DFT results

| compound | symmetry | functional | remark | volume [Å³ per atom] | observed |
|---|---|---|---|---|---|
| monoclinic InGa₃As₃N | Pm, monoclinic | PET-MAD-S 1.6 (machine-learned potential) | - | 20.7 | - |
| rhombohedral Cs₃Ga₃SbAs₂H₃ | R3, rhombohedral | PBE0-1/3 | - | 25.7 | - |
| SnGeO4 | I41md | PBEsol | - | 10.8 | - |
| tetragonal SrSn₂ | I4₁/amd, tetragonal | PBEsol | - | 32.1 | - |
| Na2AgBi | Cmcm | SevenNet-0 (machine-learned potential) | - | 28.2 | - |
| Mg2B | P-3m1 | r²SCAN+SOC | - | 15.8 | - |
| tetragonal Sr₂CaInN | P4/mmm, tetragonal | LAK | - | 28.6 | - |
| orthorhombic BaSrCuAs₂ | Cmc2₁, orthorhombic | r²SCAN | doubtful: it relaxed to a cell whose proportions differ from the given one's by over 8% | 29.2 | - |
| trigonal SiH | P-3m1, trigonal | r²SCAN+rVV10 | - | 16.0 | volume 17.15 Å³/atom (diffraction) |
| K4Na4SOSe2 | I4mm | TM | doubtful: the cell isn't fully relaxed | 24.8 | - |
| hexagonal CePdP | P6₃/mmc, hexagonal | r²SCAN | - | 20.3 | - |
| hexagonal TaRuAl | P-62m, hexagonal | SevenNet-0 (machine-learned potential) | - | 15.8 | - |